Simulation summary

Fe7Al (I4/mmm), +1.2% biaxial strain in the (001) plane by r2SCAN → cell volume per atom 12.0 Å^3/atom
C18H8B2N4O4 (#2), at a pressure of 1 GPa by rVV10 → lowest ω_opt(Γ) (< 0 if imaginary) 43.28 cm^-1
CrGeAl2 (I4/mmm), at 20 GPa by PBEsol+DMFT → computed VBM–CBM gap 0.00 eV
α-UH2O4, (100) in-plane biaxial strain of +1% by r2SCAN → cell volume per atom 10.9 Å^3/atom [measured: unstrained UH2O4 (Pbca): volume = 12.59 Å³/atom (diffraction)]
Hf2ZrSnS8 (#1) by GW (G₀W₀@r2SCAN) → computed lowest direct bandgap 1.795 eV
Cr5Au3 (#123) by r2SCAN (remark: doubtful: it relaxed to a cell whose proportions differ from the given one's by over 8%) → formation energy from the elements 0.06 eV/atom
carbon dioxide-III (#64), at a pressure of 2 GPa by r2SCAN+D3(BJ) → lowest ω_opt(Γ) (< 0 if imaginary) 80.86 cm^-1
lead monoselenide (PbSe) (#160) by HSE06 → computed lowest direct bandgap 2.108 eV [measured: PbSe (rocksalt, Fm-3m): smallest direct gap = 0.29 eV (300 K, direct)]
Pd3Ni3Ag2AuSn6 (#146), (10-10) in-plane biaxial strain of -2% by HSE06 → cell volume per atom 17.6 Å^3/atom
Ti3CrCN (Amm2), on the lattice of Ti3MoCN by PBEsol+DMFT → computed VBM–CBM gap 0.00 eV
Pd3TeSe5 (#146) by HSE06+D3(BJ) → computed VBM–CBM gap 0.00 eV
CuP2CrSe6 (#5) by LDA → net magnetic moment μ 0.30 μB per atom
KTlI2 (#166), at a pressure of 2 GPa by HSE06 → volumetric strain -11.27 %
Ti2Pd3NiGe3 (#38) by PBEsol → mean density of states in a window of roughly ±0.2 eV centred on EF 0.949 states/eV per atom
Pt8Sn (I4/mmm), -1.6% biaxial strain in the (110) plane by PET-OMat-S (machine-learned potential) → cell volume per atom 16.0 Å^3/atom
Ag2MgCl2Br2 (#65) by vdW-DF2 → Hill shear modulus 8.28 GPa, E_Hill 22.53 GPa, VRH Poisson's ratio 0.360, aggregate compressional wave velocity VP 3.047 km s⁻¹, transverse acoustic velocity vT in polycrystalline form 1.423 km s⁻¹
zinc tantalate (ZnTa2O6) (#5), (001) in-plane biaxial strain of -1.2% by r2SCAN → a-axis length 9.827 Å, b lattice parameter 3.804 Å, lattice parameter c 6.388 Å, volumetric mass density 7.850 g/cm³, avg. NN distance rNN 1.879 Å, shortest O–X distance (X in the first shell) 1.804 Å
IrAsTe (Pca21) by PBEsol → formation energy from the elements -0.46 eV/atom
Cu3AgZn2Si2Te8 (C2), -0.5% biaxial strain in the (010) plane by ωB97X → computed VBM–CBM gap 5.14 eV
lead cobalt tungstate (Pb2CoWO6) (#12) by HSE06 → maximum local spin moment 2.732 Bohr magnetons
cubic perovskite potassium manganese trichloride by r2SCAN (remark: doubtful) → average electron effective mass 3.07 mₑ
Hf5C4O (#166), under uniaxial strain of -3% in the [11-20] direction by SOGGA → computed VBM–CBM gap 0.00 eV
La12CoAuIn4 (#189) by r2SCAN → volumetric mass density 6.968 g/cm³, avg. NN distance rNN 3.146 Å, a-axis length 9.004 Å, lattice parameter c 8.086 Å, mean bond length between the Co site and its 6 nearest neighbours 2.782 Å
In3GaAl3As7 (#160) by r2SCAN → formation energy from the elements -0.48 eV/atom